First-principles data

fergusonite YTaO4(110) (C2/c, monoclinic), 14.2 Å thin film by OFR2 -> theoretical VBM–CBM gap 4.00 eV [measured: bulk YTaO4 (C2/c): band gap 5.0 eV (transmittance)]